DFT results

## HfIn (space group Pnma)
PBEsol results
mass density: 11.13 g/cm3
mean NN distance: 2.826 angstrom
a-axis lattice constant: 7.545 angstrom
lattice parameter b: 4.087 angstrom
unit cell dimension c: 5.678 angstrom
mean bond length between the In site and its 9 nearest neighbours: 2.945 angstrom

## Na2Ni2Zn4O7 (space group P42/mnm)
PBE+U results
formation energy per atom: -1.5 eV per atom

## zirconium(III) nitride (ZrN) (space group P6<sub>3</sub>/mmc), on the lattice of NbN
PBE results
average DOS within approximately ±0.2 eV of the Fermi level: 0.310 states/eV per atom
avg. Fermi velocity v<sub>F</sub>: 5.105 10⁵ m/s
ħω_p (directional average): 5.792 eV
Drude ħω_p (ab-plane component): 4.478 eV
unscreened plasma frequency along c: 7.782 eV
direction-averaged ρλ: 9.799 10⁻¹⁶ Ω m²
experiment: ZrN (Fm-3m): plasma energy = 7.35 eV (film, 295 K, Drude-Lorentz fit to published optical spectra)

## Cs3V3C2O12 (space group P-62m)
PBE+U results
magnetic moment per atom: 0.1 Bohr magnetons per atom

## W<sub>2</sub>TeO<sub>9</sub> (space group P4/mmm), -2% biaxial strain in the (001) plane
PET-OMAD-S (machine-learned potential) results
volume per atom: 14 Å^3/atom

## AlBN<sub>2</sub> (space group P-4m2), -1.2% biaxial strain in the (001) plane
r2SCAN results
electron band mass: 0.40 mₑ

## nickel hexathiohypodiphosphate (NiPS<sub>3</sub>) (space group C2/m), +3% uniaxial strain along [100]
PBE+D3(BJ) results
remark: not the ground state
volume per atom: 18 Å^3/atom

## Ga<sub>4</sub>TeSe<sub>2</sub>S (space group P3m1), -3.6% biaxial strain in the (0001) plane
PBE+D3(BJ) results
remark: without LO-TO splitting
highest phonon wavenumber at q = 0 (without LO–TO splitting): 333 cm⁻¹